Simulation summary

1. LaSi2TaO8 (space group I-4m2): DFT (PBEsol) Hill shear modulus 72.59 GPa, isotropic Young's modulus in the Voigt–Reuss–Hill (VRH) scheme 193.7 GPa, elastic tensor component C11 359.2 GPa, elastic tensor component C12 52.79 GPa, elastic tensor component C13 128.6 GPa
2. Sb2Se2Te, sheet: DFT-LDA conduction band minimum below the vacuum level 4.95 eV
3. bismuth telluride (space group R-3m), two-dimensional structure, 1-layer-thick film: DFT-LDA ionization energy 5.52 eV [experiment: Bi2Te3 (R-3m): ionisation energy 5.3 eV (photoemission threshold)]
4. tetragonal tungsten trioxide (space group P4/ncc), (1 0 0)-oriented surface, t_film = 10.5 Å: vdW-DF-cx conduction band minimum below the vacuum level 6.88 eV [experiment: WO3 (P21/c): electron affinity 6.4 eV]
5. scandium(III) sulfide (space group C2/m), (0 1 0)-oriented surface, t_film = 16.4 Å: vdW-DF-cx ionization energy 5.25 eV
6. BeNi, (110)-oriented film, ≈11 Å thick, Be → Zn substitution at the outermost Be sites: optB88-vdW mean density of states in a window of roughly ±0.2 eV centred on EF 0.316 states/eV per atom
7. In2Al5 (space group C2/m), (1 0 0)-oriented surface, t_film = 4.5 Å: DFT-LDA electron work function 4.36 eV
8. Cd3SeS2 (space group Imm2), As substituting for S, 1 in 10: MACE-MPA-0+D3(BJ) (machine-learned potential) ΔE_sub 1.69 eV
9. NbN (space group I41md): TPSS theoretical Eg 0.39 eV [experiment: NbN (δ, cubic, Fm-3m): band gap 0 eV (a metal, no gap)]
10. W4Al4Bi3Sb (space group Imm2): PET-OMat-S (machine-learned potential) ΔEf 0.41 eV/atom
11. In11SiGa4Te4Se12 (space group P3m1): r²SCAN+D3(BJ) lattice constant a 8.056 Å, unit cell dimension c 16.85 Å
12. platinum diselenide (space group Pa-3): MACE-MPA-0 (machine-learned potential) V/N 20.0 Å³ per atom [experiment: PtSe2 (P-3m1): volume 20.18 Å³/atom (diffraction)]
13. Hf3ZrS8 (space group C2/m), sheet, 2 layers: vdW-DF-cx conduction band minimum below the vacuum level 5.28 eV
14. Sc4InN5 (space group C2/m): PET-MAD-S 1.6+D3(BJ) (machine-learned potential) wavenumber of the lowest-lying optical phonon at the Brillouin zone centre (negative if imaginary) 144.8 cm^-1
15. O3-sodium cobalt oxide (space group R-3m), neutral Va_Co, 28-atom host supercell: DFT (PBEsol) total spin moment per cell 2.998 μB, largest on-site spin moment 0.356 μB
16. HfTi2 (space group C2/m): DFT (PBE) lattice constant a 10.94 Å, cell parameter along the b axis 3.061 Å, unit cell dimension c 7.070 Å, mass per unit volume 7.926 g/cm³, average nearest-neighbor distance 2.923 Å, β (conventional cell) 103.8 deg